TmTlTe<sub>2</sub> (R-3m) by r2SCAN+rVV10 → rigidity modulus 23.0 GPa, Young modulus 57.3 GPa, Poisson's ratio ν 0.25, crystallographic density D<sub>x</sub> 7.85 g cm⁻³, bulk modulus 37.5 GPa, universal elastic anisotropy index 1.3 [expt.: density 7.58 g/cm³ (α-NaFeO2 type, X-ray density)]
tungsten trioxide (P2<sub>1</sub>/c) by DFT-r2SCAN → rigidity modulus 48.3 GPa, Young modulus 108 GPa, Poisson's ratio ν 0.12, crystallographic density D<sub>x</sub> 7.25 g cm⁻³, bulk modulus 39.3 GPa, universal elastic anisotropy index 0.98 [expt.: WO3 (triclinic, P-1): density 7.16 g/cm³]
PdIrCo<sub>2</sub> (P4/mmm) by DFT-r2SCAN → rigidity modulus 102 GPa, Young modulus 265 GPa, Poisson's ratio ν 0.30, crystallographic density D<sub>x</sub> 13.2 g cm⁻³, bulk modulus 217 GPa, universal elastic anisotropy index 0.67
Co<sub>4</sub>Si (I4/m) by DFT-r2SCAN → rigidity modulus 58.1 GPa, Young modulus 157 GPa, Poisson's ratio ν 0.35, crystallographic density D<sub>x</sub> 8.10 g cm⁻³, bulk modulus 180 GPa, universal elastic anisotropy index 14
FeMnZr (Amm2) by DFT-r2SCAN → rigidity modulus 76.3 GPa, Young modulus 185 GPa, Poisson's ratio ν 0.21, crystallographic density D<sub>x</sub> 7.15 g cm⁻³, bulk modulus 107 GPa, universal elastic anisotropy index 0.02
AlMn<sub>3</sub>Y<sub>2</sub> (R-3m) by DFT-r2SCAN → rigidity modulus 49.1 GPa, Young modulus 117 GPa, Poisson's ratio ν 0.19, crystallographic density D<sub>x</sub> 5.03 g cm⁻³, bulk modulus 63.7 GPa, universal elastic anisotropy index 0.08
PdCaBa<sub>3</sub> (Pm-3m) by DFT-r2SCAN → rigidity modulus 9.8 GPa, Young modulus 24.7 GPa, Poisson's ratio ν 0.26, crystallographic density D<sub>x</sub> 3.66 g cm⁻³, bulk modulus 17.0 GPa, universal elastic anisotropy index 0.00
In<sub>4</sub>ZnPd (P4/mmm) by DFT-r2SCAN → rigidity modulus 27.0 GPa, Young modulus 71.3 GPa, Poisson's ratio ν 0.32, crystallographic density D<sub>x</sub> 7.82 g cm⁻³, bulk modulus 65.9 GPa, universal elastic anisotropy index 0.09
CrTeSe<sub>4</sub> (C2/m) by r2SCAN+rVV10 → rigidity modulus 21.9 GPa, Young modulus 54.1 GPa, Poisson's ratio ν 0.24, crystallographic density D<sub>x</sub> 5.67 g cm⁻³, bulk modulus 24.9 GPa, universal elastic anisotropy index 4.4
Ba<sub>4</sub>Te<sub>2</sub>SeS (P2/m) by r2SCAN+rVV10 → rigidity modulus 21.4 GPa, Young modulus 53.9 GPa, Poisson's ratio ν 0.26, crystallographic density D<sub>x</sub> 4.93 g cm⁻³, bulk modulus 37.3 GPa, universal elastic anisotropy index 1.2
V<sub>2</sub>GaO<sub>5</sub> (C2/c) by r2SCAN+U → rigidity modulus 72.6 GPa, Young modulus 188 GPa, Poisson's ratio ν 0.30, crystallographic density D<sub>x</sub> 4.40 g cm⁻³, bulk modulus 150 GPa, universal elastic anisotropy index 0.41
A15 triniobium aluminide (Pm-3n) by DFT-r2SCAN → rigidity modulus 31.8 GPa, Young modulus 89.8 GPa, Poisson's ratio ν 0.41, crystallographic density D<sub>x</sub> 7.29 g cm⁻³, bulk modulus 168 GPa, universal elastic anisotropy index 2.5 [expt.: density 7.3 g/cm³ (A15), bulk modulus 177 GPa (powder)]